Gd$_5$Ti$_2$TaO$_{14}$ in #1 by HSE06 hybrid DFT → calculated band-gap energy 4.75 eV
wurtzite indium monoantimonide by HSE06 hybrid DFT → calculated band-gap energy 0.37 eV; vs experiment: InSb (zinc blende, F-43m): band gap 0.24 eV
WRe$_3$Co in #38 by HSE06 hybrid DFT → calculated band-gap energy 0.00 eV
AlGe in Pbca by HSE06 hybrid DFT → calculated band-gap energy 0.32 eV